First-principles data

- cotunnite HfO2 in Pnma, -0.75% biaxial strain in the (100) plane: r²SCAN unit cell dimension a 5.550 Å, length of lattice vector b 3.275 Å, unit-cell parameter c 6.390 Å, density ρ 12.04 g cm⁻³, average nearest-neighbor distance 2.120 Å, d_min(O–first shell) 2.104 Å; vs expt.: unstrained HfO2 (phase not stated): density 10.108 g/cm³ (X-ray diffraction)
- TiYO₃ in No. 156, under 10 GPa pressure: GGA-PBEsol magnetic moment per atom 0.20 Bohr magnetons per atom; vs expt.: TiYO3 (Pnma) at ambient pressure: saturation moment per atom 0.166 μB (single crystal)
- Ti₃Ta₃Al₂C₄ in No. 156: GGA-PBE near-Fermi-level density of states (DOS, window half-width ≈ 0.4 eV) 0.317 states/eV per atom
- pyrite-type RuS₂ in No. 205, (001) plane strained biaxially by -1.5%: r²SCAN E_strain 10.78 meV per atom, avg. in-plane stress (+ = tension) -7.707 GPa
- GeHf₃O₈ in No. 5: r2SCAN+rVV10 calculated band gap 4.96 eV
- Mg₂LaTaO₆ in No. 148: MACE-MPA-0 (machine-learned potential) cell volume per atom 13.2 A^3/atom
- YIn₅N₆ in No. 10: LDA (VWN) calculated band gap 0.00 eV
- CaFCl in No. 129, (001) plane strained biaxially by -0.75%: DFT-LDA (remark: without LO-TO splitting) highest optical phonon frequency at Γ 362 cm^-1
- Ti₃GeO₈ in No. 65, (010) plane strained biaxially by -1.2%: GGA-PBE unit cell dimension a 6.430 Å, length of lattice vector b 6.546 Å, unit-cell parameter c 5.845 Å, density ρ 4.647 g cm⁻³, average nearest-neighbor distance 1.924 Å, d_min(Ge–first shell) 1.910 Å
- Pt₄GeSi₃ in No. 160: GGA-PBEsol near-Fermi-level density of states (DOS, window half-width ≈ 0.2 eV) 0.236 states/eV per atom
- C11b WSi₂, uniaxial strain ε = -2% along [001]: GGA-PBEsol mean lateral strain ε_lat 0.362 %
- Li₂PbSn in No. 123, uniaxial strain ε = +3% along [110]: rVV10 (remark: doubtful: the k-mesh, or the interpolation on it, may be too coarse) near-Fermi-level density of states (DOS, window half-width ≈ 0.2 eV) 0.393 states/eV per atom, average vF 9.901 10⁵ m/s
- Au₂CuSn in No. 25: MACE-MPA-0 (machine-learned potential) bulk elastic modulus 83 GPa
- BiSb₃Sn₄O₁₄ in No. 166: HSE06@PBE calculated band gap 3.06 eV
- cubic PbHfO₃ in No. 221: SCAN (remark: doubtful) orientationally averaged effective hole mass (harmonic average) 0.483 mₑ
- Na₂ZnSe₂ in No. 72: DFT-LDA E_form -0.94 eV/atom
- MgZn5O6 in P3m1, +2% biaxial strain in the (0001) plane: GGA-PBEsol (remark: doubtful: the differences between the cells may be largely numerical noise or rounding) orientationally averaged effective hole mass (harmonic average) 0.565 mₑ
- Fe₅Co₃Ni₂ in No. 65, (001) plane strained biaxially by +1%: GGA-PBEsol unit cell dimension a 3.599 Å, length of lattice vector b 18.06 Å, unit-cell parameter c 3.329 Å, density ρ 8.801 g cm⁻³, average nearest-neighbor distance 2.447 Å, d_min(Co–first shell) 2.441 Å
- TaReSe₃Te in No. 156: rVV10 near-Fermi-level density of states (DOS, window half-width ≈ 0.2 eV) 0.764 states/eV per atom, spin polarization near EF 10.68 %, max. atomic spin moment ms 0.243 Bohr magnetons
- beta-Si₃N₄, initially P63/m: MACE-MPA-0+D3(BJ) (machine-learned potential) cell volume per atom 10.4 A^3/atom; vs expt.: volume 10.40 Å³/atom (295 K, diffraction)
- Cs₂MnFeS₄ in No. 44, -3% biaxial strain in (001), no Poisson relaxation: GGA-PBE (remark: not the ground state) calculated band gap 0.00 eV
- MoSi₃C₄ in No. 156: r²SCAN cell volume per atom 11.0 A^3/atom
- Zr4AlGe in P-6m2: GGA-PBE (remark: doubtful: it includes the strain energy of another functional's geometry) E_form -0.47 eV/atom
- LaTaO₄ in No. 36: HSE06@PBE calculated band gap 5.27 eV